DFT results

DFT-HSE06 gives Ca2CdO3 (P-3m1, #164) a V/N of 13.6 Å3/atom. rev-vdW-DF2 predicts that InS (indium monosulfide) (P-1, #2) has a V/N of 23.6 Å3/atom. Experimentally, InS (Pnnm) has a volume of 23.29 Å³/atom (diffraction). DFT-PBEsol predicts that Se (selenium) (Cmcm, #63) has a V/N of 21.9 Å3/atom. In the lab, Se (P21/c) shows a volume of 30.28 Å³/atom (diffraction). SevenNet-0 (machine-learned potential) gives Sr4Ni3PdSe8 (C2/m, #12) (remark: doubtful: it relaxed to a cell whose proportions differ from the given one's by over 8%) a V/N of 25.7 Å3/atom. DFT-r2SCAN gives Cu2HfS3 (P2_1/m, #11) a V/N of 19.0 Å3/atom. r2SCAN+D3(BJ) gives Nb6Mo5Pt (Immm, #71) a V/N of 16.4 Å3/atom. DFT-HSE06 predicts that TaTiNi10 (C2/m, #12) has a V/N of 11.3 Å3/atom. DFT-r2SCAN predicts that CuAgAl2O4 (P2/m, #10) has a V/N of 10.4 Å3/atom. DFT-r2SCAN gives Ta2TiNb3Pt2 (C2, #5) a V/N of 17.0 Å3/atom. DFT (LDA) gives Sr5N2SeS (Cm, #8) a V/N of 24.3 Å3/atom. DFT-r2SCAN gives ZnO (zinc oxide) (Pnma, #62) a V/N of 12.1 Å3/atom. Experimentally, ZnO (P63mc) has a volume of 11.90 Å³/atom (293 K, diffraction). rVV10 gives Te2As2S (R-3m, #166) a V/N of 26.8 Å3/atom.